DFT results

crystal; symmetry; case; theory; remark; result; measured
a Si dangling bond (backed by three C) with added F near the interface of SiO2 on 4H-SiC(11-20); -; 0.8 Å into the 4H-SiC from interface 1; DFT-HSE06; one site in one model; "net spin magnetic moment in charge state 0 0.00 μB; shortest bond length of the F atom, to Si, charge state 0 1.587 Å; intrinsic atomic orbital (IAO) partial charge of F in charge state 0 -0.52 e"; -
gaseous GaH2Cl; -; name: chlorodihydridogallium; CCSD(T)//ωB97X-D3(BJ); -; first vertical ionization energy 11.10 eV; -
the aqueous cleavage of the Ge-Ge bond of GeH(GeH3)2-GeH3 (a cluster model of germanium) by OH⁻; -; 3 further explicit waters, etchant at 1 mol/L, direct path with no adduct; ωB97M-V/SMD//B3LYP-D4; "this method missed its lab check; ωB97M-V's barriers for Ge and SiGe are far above those from measured etch rates"; "Gibbs free energy of activation ΔG‡ at 25 °C for the greatest climb from the reactants or any previously reached minimum 115.6 kJ mol⁻¹; log10 k (Eyring, per bond, k in s⁻¹, 25 °C, 1 M etchant) -7.5; dilute-limit log k at 25 °C (k = second-order Eyring rate constant per bond in M⁻¹ s⁻¹) -7.5"; -
Heusler Ga2LiRh; -; -; RPBE; -; lattice parameter a 6.136 Å; a = 6 Å (single crystal, 295 K, single-crystal X-ray diffraction)
CH3CH2CH2CH adsorbate on Co(0001); -; -; rev-vdW-DF2; -; "q_Bader(ads) -0.41 e; ΔΦ_ads at an area of 0.85 nm² per adsorbate -0.65 eV; highest harmonic vibrational frequency of the adsorbate 3006 cm-1"; -
gaseous CFBr; -; name: bromofluoromethylene; B2GP-PLYP-D3(BJ)//ωB97X-D3(BJ); not checked against measurements; "EA_vert 0.85 eV; adiabatic electron affinity 1.36 eV; negative-ion vertical detachment energy 1.93 eV"; -
interstitial C segregated to the NiAl(110)/3C-SiC(111) interface with Si termination of the SiC; -; 1 solute per 1.16 nm², 10:14 surface unit cell match, twist angle 10.9°, SiC strain 1.4% and -0.6%; DFT-r2SCAN; "this method missed its lab check; an idealized interface, with no sites tried inside the SiC"; "solute-induced change in the work of separation per solute atom in the Rice-Wang model, solute on the NiAl side after fracture (negative = embrittling) 0.15 eV; areal change in work of separation caused by the solute (negative if embrittling), solute on the NiAl fracture surface 0.02 J/m2"; -
HfSiO4; I41/amd; P on Si's site next to a vacancy of Hf, charge -1, C1 symmetry, atom: the defect's P, with 4 O as neighbours; DFT-r2SCAN; further local modes may be missing; "ω_E (stiffest axis, all other atoms clamped) 830 cm-1; Einstein wavenumber along the intermediate principal axis (all other atoms fixed) 724 cm-1; Einstein wavenumber along the softest principal axis (all other atoms fixed) 667 cm-1"; -
amorphous 1:1:2 indium-gallium-zinc oxide; -; O atom (bonded to 3 In and 1 Zn at 1.96 to 2.52 Å), quenched sample no. 5, free of defects; r²SCAN with semicore states; "such values missed their lab check; a learned potential made the glass"; nuclear quadrupole coupling constant C_Q of ¹⁷O -1.95 MHz; -
2×1-reconstructed Si(001), otherwise H-terminated; -; reaction PH2C(CH3)3(g) → PHC(CH3)3* + H* (dissociative adsorption) at the two atoms of one dimer (bare Si and bare Si), surface supercell of 2.36 nm²; transition-state theory on r²SCAN+rVV10; this method missed its lab check on barriers; "lg(k/s⁻¹), adsorbed state → TS, at 400 °C 9.1; lg(k/s⁻¹), adsorbed state → TS, at 600 °C 10.0; lg(k/s⁻¹), adsorbed state → TS, at 800 °C 10.6; lg(k/s⁻¹), adsorbed state → TS, at 1000 °C 11.0"; -
CH2CCHCC* dissociation to CHCCHCC* + H* on the RhAl(110) surface exposing both Al and Rh; -; -; optB88-vdW//rev-vdW-DF2; not checked against measurements; ΔE_r (each adsorbed species calculated separately) 0.11 eV; -
free pair of neutral manganese and krypton atoms; -; lowest-energy state found, zero impact parameter, as a function of c.m. collision energy; scalar-relativistic ωB97M-V; not checked against measurements; "distance of closest approach at 1 eV 2.448 Å; distance of closest approach at 3 eV 2.017 Å; distance of closest approach at 10 eV 1.650 Å; distance of closest approach at 30 eV 1.343 Å; distance of closest approach at 100 eV 1.043 Å; distance of closest approach at 300 eV 0.804 Å"; -
CuAu-I ordered InGaAs2; P-4m2; vacancy of As next to interstitial H, In and Ga in alternate (001) planes (the real alloy is mostly random), charge 0, Cs symmetry, local vibrational mode: the 3rd highest of 3, a bend or wag of H across its bond to Ga; HSE06 at r²SCAN's lattice; the structure may be metastable in r2SCAN; harmonic mode frequency ω (64-site supercell, Brillouin zone sampled at one point) 527 cm-1; -
the intrinsic stacking fault on (111) in a random zinc-blende ZnSe0.5S0.5 alloy; -; without segregation; PBEsol on r²SCAN geometries; the same calculation in r2SCAN missed its lab check; stacking fault energy (SFE) 15.2 mJ/m²; -
amorphous HfO2 surface at a coverage of 6.7 OH per nm²; -; "surface Hf atom (bonded to 6 O, and to N of the adsorbate; 1.4 Å below the adsorbate-free surface's top heavy atom) beside intact adsorbed Zr(NMe2)4, at a coverage of 0.84/nm²"; r²SCAN ΔSCF on r²SCAN+rVV10 geometries; "its lab check passed, but had no case like this; one small patch, and a learned potential made the glass; its calibration, in a metal, may not carry over; at best metastable, as a reacted form is lower; a bond of the surface opens; less sure for a transition metal in a compound"; Hf 4f7/2 core ionization energy (relative to the vacuum level of the surface with no adsorbate, calibrated using one experimental peak) 21.08 eV; -
a-SiCN:H (39 at.% H, Si36N22C28H54); -; one NH3 molecule; transition-state theory on PBE0-D3(BJ) on r²SCAN+rVV10 geometries; "not checked against measurements; the glass is a bond-switching model; may hold only below about 10^4 Pa; uncertain by an order of magnitude or more; a real film may be far more permeable; in some cells a lower path may be missing"; log10 P (P in mol m⁻¹ s⁻¹ Pa⁻¹, dilute gas, 25 °C, median of 5 cells) -19.4; -